DFT results

Within DFT (PBEsol), the (010) surface plane of orthorhombic Au<sub>2</sub>LaNi (Cmcm) (14.6 Å thick film) is found to have a calculated energy band gap of 0.0 eV.

Within hybrid DFT (HSE06), zinc incorporated on the indium sublattice (site 1 of 2) in orthorhombic Ca<sub>2</sub>In<sub>3</sub> (Fdd2) (on 1 of 18 sublattice sites) is found to have an energy of substitution of 0.5 eV.

Within DFT (r2SCAN), Ti4GeSb7 (Pm) is found to have a unit cell dimension a of 7.161 Å, a unit-cell parameter b of 3.847 Å and a unit-cell parameter c of 9.226 Å.

The (100) surface plane of orthorhombic CHf<sub>2</sub>N<sub>2</sub>Nb<sub>2</sub> (Imm2) (8.8 Å thick film) was studied in DFT (PBEsol), where its work function φ equals 3.2 eV.

Antimony incorporated on the silicon sublattice (next to 5 Si, 4 V and 1 W) in tetragonal MoSi<sub>8</sub>VW<sub>2</sub> (P4/mmm) (on 1 of 32 sublattice sites) was studied in r2SCAN+D3(BJ), where its DOS near E<sub>F</sub> (about ±0.4 eV) equals 0.198 states/eV per atom.

Bismuth incorporated on the tin sublattice in a sheet of GeSe<sub>4</sub>Sn (on 1 of 4 sublattice sites) was studied in WC, where its calculated widest band gap in the vicinity of the Fermi level equals 0.345 eV and its calculated occupied-unoccupied gap equals 0.000 eV.

ellisite (Tl3AsS3) (R3m) was studied in DFT (PBEsol), where its V/N equals 26 Å^3/atom. In experiments on Tl3AsS3 (R3m), the volume is 26.41 Å³/atom (diffraction).

The (11-20) surface plane of rhombohedral Ba<sub>6</sub>NiSr<sub>8</sub> (R-3) (11.3 Å thick film) was studied in DFT (r2SCAN), where its work function φ equals 2.4 eV.

A neutral lithium interstitial in monoclinic Cu<sub>2</sub>O<sub>8</sub>Ti<sub>3</sub> (C2/m) (26-atom simulation cell) was studied in GAM (remark: not the ground state), where its total spin magnetic moment of the cell equals 3 μ_B and its maximum atom-resolved spin moment equals 0.439 μ_B.

Within DFT (r2SCAN), a neutral silver vacancy defect (site 2 of 3) in tetragonal Ag<sub>6</sub>Cu (I4/mmm) (35-atom simulation cell) is found to have a mean outward displacement of first-shell atoms from the defect site of -0.033 Å and a maximum host-atom displacement of 0.038 Å.

The (001) surface plane of orthorhombic NiRu<sub>4</sub> (Immm) (19.6 Å thick film) was studied in DFT (r2SCAN), where its mean nearest-neighbour distance equals 2.536 Å, its height difference between the highest and lowest nuclei in the film equals 18.04 Å and its separation of the closest pair of atoms equals 2.461 Å.

Within DFT (r2SCAN), spinel Sn3N4 (Fd-3m) is found to have a bulk elastic modulus of 187 GPa. In the lab, Sn3N4 (Fd-3m) shows a bulk modulus of 149 GPa (γ, spinel, equation of state).

Pb4Hf2Ti2SeO11 (P1) (far pair) was studied in hybrid DFT (HSE06) (remark: doubtful: the reference from which the result counts may be unsound), where its pair association energy (negative favors association) equals 0.383 eV.

A slab model of the (100) surface of Ba<sub>2</sub>Bi<sub>2</sub>In<sub>3</sub> (approximately 12 Å thick, indexed in the ordered unit cell, with Sb on the outermost Bi sites) was studied in DFT (r2SCAN), where its work function φ equals 3.3 eV.

Within DFT (PBEsol), antimony incorporated on the selenium sublattice (next to 4 Ag and 2 Bi) in monoclinic Ag<sub>3</sub>BiSe<sub>4</sub> (C2/m) (on 1 of 16 sublattice sites) is found to have a DOS near E<sub>F</sub> (about ±0.4 eV) of 0.385 states/eV per atom.

Within hybrid DFT (HSE06), a neutral lithium interstitial in tetragonal GaGe<sub>2</sub>Sb (I-42d) (supercell size: 32 atoms, reference: pure elements) (remark: doubtful: it includes the strain energy of another functional's geometry) is found to have a ΔE<sub>f</sub> of 0.2 eV.